At the PBEsol0 level, the scandium aluminum nitride ScAl$_{2}$N$_{3}$ (space group P3m1, no. 156) shows a theoretical band gap of 4.83 eV.
At the MACE-MPA-0 (machine-learned potential) level, GeSb$_{2}$S$_{4}$ (space group I$\bar{4}$m2, no. 119) shows a volume of 23.4 Å³/atom.
According to PET-OMAD-S (machine-learned potential), intermetallic AgCuAl$_{2}$ (space group P2/m, no. 10) (biaxially strained by -2.4% in the (001) plane) has a volume of 14.4 Å³/atom.
According to DFT (r2SCAN), A15 V$_{3}$Ge (space group Pm$\bar{3}$n, no. 223) (biaxially strained by -1.5% in the (001) plane) has a theoretical band gap of 0.00 eV. Experimentally, unstrained V3Ge (Pm-3n) has a band gap of 0 eV (a metal, no gap).
According to HSE06@PBE, Al$_{4}$Se$_{3}$S (space group P3m1, no. 156) (biaxially strained by +3% in the (0001) plane) has a theoretical smallest direct gap of 2.322 eV.
According to SevenNet-l3i5 (machine-learned potential), the yttrium scandium titanium oxide YScTi$_{2}$O$_{7}$ (space group C2, no. 5) (+2% uniaxial strain parallel to [100]) has a volume of 14.3 Å³/atom.
At the GW (G0W0@PBE) level, rutile (titanium dioxide) shows a theoretical smallest direct gap of 3.123 eV. In experiments on it, the smallest direct gap is 3.2 eV (rutile).
At the PBE+D3(BJ) level, TiSnS4 (space group P3m1) shows a theoretical smallest direct gap of 0.573 eV.